{"compound": "HgCdSeS", "space_group": "R3m", "method": "HSE06+D3", "theoretical band gap [eV]": 0.74}
{"compound": "ZnCo16Ge7O32", "space_group": "Cm", "method": "DFT-HSE06", "theoretical band gap [eV]": 1.48}
{"compound": "Y2CuTe", "space_group": "Cmcm", "method": "DFT-HSE06", "theoretical band gap [eV]": 0.00}
{"compound": "Ni4Pt5", "space_group": "I4/mmm", "method": "DFT-r2SCAN", "theoretical band gap [eV]": 0.00}
{"compound": "CaSb2Te4", "space_group": "R-3m", "method": "HSE06 with spin-orbit coupling", "theoretical band gap [eV]": 0.51}
{"compound": "Li4TiO4 (lithium orthotitanate)", "space_group": "Cmcm", "method": "DFT-r2SCAN", "theoretical band gap [eV]": 5.20}
{"compound": "CsCuMgS2", "space_group": "I-4m2", "method": "DFT-HSE06", "theoretical band gap [eV]": 3.08}
{"compound": "Lu12Ta3MoO28", "space_group": "P1", "method": "DFT-HSE06", "theoretical band gap [eV]": 2.25}
{"compound": "Zr12Cu12O4S", "space_group": "R3m", "system": "NM calculation", "method": "DFT-r2SCAN", "theoretical band gap [eV]": 0.00}
{"compound": "Ca2CdP2", "space_group": "Cmc21", "method": "HSE06+D3", "theoretical band gap [eV]": 1.88, "experimental value": "optical gap = 1.98 eV (at an unstated temperature, by optical measurements)"}
{"compound": "Ni2PtSi4", "space_group": "Pnma", "method": "DFT-r2SCAN", "theoretical band gap [eV]": 0.00}
{"compound": "Cu3TaTeSe2S", "space_group": "Cm", "method": "DD-RSH-CAM with spin-orbit coupling", "theoretical band gap [eV]": 2.31}
{"compound": "alpha-PbO", "space_group": "P4/nmm", "method": "G0W0 with spin-orbit coupling", "theoretical band gap [eV]": 2.20, "experimental value": "band gap = 1.94 eV (300 K, optical absorption)"}
{"compound": "ZnSc3Zr5N8", "space_group": "R3m", "system": "NM calculation", "method": "DFT-r2SCAN", "theoretical band gap [eV]": 0.00}
{"compound": "Ca12Ti11Si(BO3)24", "space_group": "P-1", "method": "DFT-HSE06", "theoretical band gap [eV]": 4.94}
{"compound": "Mg2O(SO4)", "space_group": "C2/m", "method": "DFT-HSE06", "theoretical band gap [eV]": 6.51}
{"compound": "LiInO2 (lithium indium oxide)", "space_group": "I41/amd", "method": "DFT-HSE06", "theoretical band gap [eV]": 3.39, "experimental value": "band gap = 4.0 eV (tetragonal, powder, UV-vis diffuse reflectance)"}
{"compound": "CrGe2", "space_group": "P6222", "system": "NM calculation", "method": "DFT-r2SCAN", "theoretical band gap [eV]": 0.41}
{"compound": "orthorhombic magnesium germanium nitride", "method": "DD-RSH-CAM with spin-orbit coupling", "theoretical band gap [eV]": 4.85, "experimental value": "MgGeN2 (Pna21): band gap = 4.28 eV (film, optical transmittance)"}
{"compound": "Sr2ZnAsN", "space_group": "P21/m", "method": "r2SCAN+rVV10", "theoretical band gap [eV]": 1.06}
{"compound": "Ta3Ag2N", "space_group": "P4132", "method": "DFT-r2SCAN", "theoretical band gap [eV]": 0.00}
{"compound": "Be8MnAl7Si8N24", "space_group": "P1", "method": "DFT-r2SCAN", "theoretical band gap [eV]": 1.67}
{"compound": "BaGe7N10", "space_group": "Pc", "method": "DFT-HSE06", "theoretical band gap [eV]": 3.82}
{"compound": "Bi2Sn2Te5", "space_group": "P-3m1", "method": "DFT-HSE06", "theoretical band gap [eV]": 0.62}
{"compound": "Ag2HgSnSe2S2", "space_group": "Pc", "method": "DFT-HSE06", "theoretical band gap [eV]": 1.00}
{"compound": "Ag2MgIn2S5", "space_group": "C2221", "method": "DFT-HSE06", "theoretical band gap [eV]": 1.91}
{"compound": "Ba3Cu2O6", "space_group": "I4/mmm", "method": "DFT-r2SCAN", "theoretical band gap [eV]": 0.00}
{"compound": "CdInSbTe", "space_group": "Pmm2", "method": "DFT-HSE06", "theoretical band gap [eV]": 0.55}
{"compound": "Li2CdGeSe4", "space_group": "Pmn21", "method": "DFT-HSE06", "theoretical band gap [eV]": 2.53, "experimental value": "Li2CdGeSe4 (orthorhombic): band gap = 2.5 eV"}
{"compound": "AgCNO", "space_group": "Cmcm", "method": "DFT-HSE06", "theoretical band gap [eV]": 3.20, "experimental value": "optical gap = 4.0 eV (optical)"}
{"compound": "ZnInAlO4", "space_group": "Cmcm", "method": "DFT-HSE06", "theoretical band gap [eV]": 3.34}
{"compound": "Cs2Hf2O5", "space_group": "C2/m", "method": "G0W0 with spin-orbit coupling", "theoretical band gap [eV]": 6.16}